Computed values

r2SCAN+rVV10 run on Sn5Te6 in R-3m finished: calculated VBM–CBM gap = 0.00 eV
HSE run on aluminum iodate in P6₃ finished: calculated VBM–CBM gap = 4.94 eV
HSE run on tin sesquioxide in R3̄ finished: calculated VBM–CBM gap = 3.21 eV
G0W0 with spin-orbit coupling run on GaScO₃ in C2/m finished: calculated VBM–CBM gap = 6.05 eV
HSE run on MgSbF₅ in P2₁/c finished: calculated VBM–CBM gap = 5.60 eV
HSE run on Mg3Se2S in P-3m1 finished: calculated VBM–CBM gap = 2.79 eV
HSE run on magnesium cyanamide in R3̄m finished: calculated VBM–CBM gap = 5.08 eV
HSE run on silver diphosphide in P2₁/c finished: calculated VBM–CBM gap = 1.24 eV
HSE run on strontium orthovanadate in R3̄m finished: calculated VBM–CBM gap = 5.29 eV; vs experiment: band gap 3.45 eV (powder, 295 K, UV-visible diffuse reflectance)
HSE run on V₂GdO₄ in I4₁/amd finished: calculated VBM–CBM gap = 1.12 eV
G0W0 with spin-orbit coupling run on Ga₂MgSiN₄ in Pmn2₁ finished: calculated VBM–CBM gap = 4.92 eV
r2SCANh run on actinium nitride in P6₃mc finished: calculated VBM–CBM gap = 0.86 eV
HSE run on Na4Li5(BO3)3 in C2/c finished: calculated VBM–CBM gap = 5.80 eV
r2SCAN+rVV10 run on Sn₂Al₂Ca₂O₉ in Pbcn finished: calculated VBM–CBM gap = 3.80 eV
r²SCAN run on MnCaSe₂ in P3m1 finished: calculated VBM–CBM gap = 2.11 eV
r²SCAN run on TcTa in Pm3̄m finished: calculated VBM–CBM gap = 0.00 eV
HSE run on KAlSi3O8 in P-1 finished: calculated VBM–CBM gap = 6.83 eV
HSE run on yttrium disulfide in P2₁/c finished: calculated VBM–CBM gap = 1.12 eV
HSE run on Ga2GeO5 in Cmcm finished: calculated VBM–CBM gap = 4.55 eV
r²SCAN run on Be₁₅Co₈Hf₆ in Fm3̄m finished: calculated VBM–CBM gap = 0.00 eV
HSE run on Lu₂BaO₄ in Pnma finished: calculated VBM–CBM gap = 4.69 eV
r2SCAN+U+rVV10 run on Fe3H9S2O15 in P1 finished: calculated VBM–CBM gap = 2.69 eV
GGA-PBEsol run on Nb4O5 in P42/nmc finished: calculated VBM–CBM gap = 0.00 eV
r2SCAN+rVV10 run on Al₄CdAs₄S in R3m finished: calculated VBM–CBM gap = 1.90 eV
HSE run on Ba₄Si₃Br₂ in P2₁/m finished: calculated VBM–CBM gap = 0.00 eV
HSE run on Bi₂Ba₅Te₂S₆ in P3̄m1 finished: calculated VBM–CBM gap = 1.11 eV
r²SCAN run on A15 V₃Ge finished: calculated VBM–CBM gap = 0.00 eV; vs experiment: band gap 0 eV (A15, a metal, no gap)
r²SCAN run on Mn2Fe3Al3 in Cm finished: calculated VBM–CBM gap = 0.00 eV
evGW0 run on normal spinel magnesium aluminum oxide finished: calculated VBM–CBM gap = 9.07 eV
HSE run on Au₃K₂RbP₂ in R3̄m finished: calculated VBM–CBM gap = 1.66 eV
HSE run on CuCaLi₃N₂ in Imma finished: calculated VBM–CBM gap = 1.13 eV
GW (G0W0 from r2SCAN) run on AcGaO3 in R-3c finished: calculated VBM–CBM gap = 5.32 eV